Calculated properties

[TPSS] vacancy-ordered double perovskite Cs₂PtCl₆ (Fm-3m), P = 1 GPa: calculated bandgap energy = 2.1 eV [lab value: Cs2PtCl6 (Fm-3m) at ambient pressure: optical gap 2.16 eV (powder)]
[HSE12s] PbBrI (R-3m), +1% (0001) biaxial strain: calculated bandgap energy = 2.8 eV
[LDA] MnP-type NiGe, -2% (001) biaxial strain: calculated bandgap energy = 0.0 eV
[r²SCAN] Cu₂TlAlSe₂S₂ (P1): calculated bandgap energy = 0.2 eV
[PBEsol] Nd₂PtCu (Amm2): calculated bandgap energy = 0.0 eV
[HSE06] CeAgO (P4/nmm): calculated bandgap energy = 0.0 eV
[PBEsol] delafossite CuGaO₂: calculated bandgap energy = 0.9 eV [lab value: band gap 2.55 eV (powder, optical absorption)]
[SCAN+rVV10] PbSn₅Se₆ (C2/m): calculated bandgap energy = 0.0 eV
[rSCAN] ZrTiCuIn (P4mm): calculated bandgap energy = 0.0 eV
[GW (G0W0@r2SCAN)] In₄GaP₄Sb (Imm2), P = 4.5 GPa: calculated bandgap energy = 1.2 eV
[PBEsol] Sc₂Pd₂HgAu (Amm2): calculated bandgap energy = 0.0 eV
[HISS] NiSiGe (F-43m): calculated bandgap energy = 0.0 eV
[DD-RSH-CAM] hexagonal LiO (P6₃/mmc), -0.8% (0001) biaxial strain: calculated bandgap energy = 7.0 eV [lab value: unstrained LiO (P63/mmc): optical gap 3.0 eV (powder, 295 K, UV/Vis diffuse reflectance)]
[PBEsol+DMFT] Ge₂MnTe₄ (C2/m): calculated bandgap energy = 0.0 eV
[PBEsol] WNi₃ (R-3m): calculated bandgap energy = 0.0 eV
[DD-r2SCANH] ilmenite-type ZnSnO₃, -1.5% (0001) biaxial strain: calculated bandgap energy = 4.6 eV [lab value: unstrained ZnSnO3 (R-3): optical gap 3.7 eV (at an unstated temperature, by optical absorption)]
[HSE06] Ga₂Te₅ (I4/m): calculated bandgap energy = 1.6 eV [lab value: Ga2Te5 (I4/m): smallest direct gap 1.36 eV (film, optical absorption corrected for scattering)]
[TM] RbClF6 (R-3m): calculated bandgap energy = 3.2 eV
[HSE06] eta-Mn₃N₂ (I4/mmm), biaxially strained by +3% in the (001) plane, cell otherwise fixed: calculated bandgap energy = 0.0 eV
[PBEsol] SrZn₂GaSi (I4mm), uniaxial strain ∥ [100]: +1.6%: calculated bandgap energy = 0.0 eV
[r²SCAN] Ca₂ScNbO₆ (R-3), keeping the Sr₂ScNbO₆ lattice: calculated bandgap energy = 3.7 eV
[HSE06] FeAu₅ (Cmmm), keeping the PdAu₅ lattice: calculated bandgap energy = 0.0 eV
[HISS] RuSn₂ (I4/mcm), +2% (110) biaxial strain: calculated bandgap energy = 0.0 eV
[TASK] Fr6Se2IBr (P-6m2), +1% biaxial strain in the (0001) plane: calculated bandgap energy = 3.7 eV